Calculations on TaSTe (F-43m) (at the lattice parameters of ReSTe) with GGA-PBE (remark: doubtful) yield a N(E) within ~0.4 eV of E_F of 0.640 states/eV per atom.
Calculations on Ga2TeSe (P3m1) (P = 2 GPa) with HSE06@PBE yield a computed E_gap of 0.77 eV. Measurements on GaTe0.5Se0.5 (alloy, monoclinic, C2/m) find a band gap of 1.8 eV (nanostructure, photoluminescence).
Calculations on rhodium monotelluride (RhTe) (P6_3/mmc) with PET-OMAD-S (machine-learned potential) yield a G_Hill of 36.71 GPa, an aggregate Young's modulus Y (VRH) of 101.0 GPa, an elastic stiffness coefficient c11 of 179.6 GPa, an elastic stiffness coefficient c12 of 115.4 GPa, an elastic stiffness coefficient c13 of 103.0 GPa and an elastic stiffness coefficient c33 of 210.2 GPa.
With PBE+U, we obtain for CaTi2Cr2O9 (Pmmn) a formation enthalpy of -2.82 eV/atom.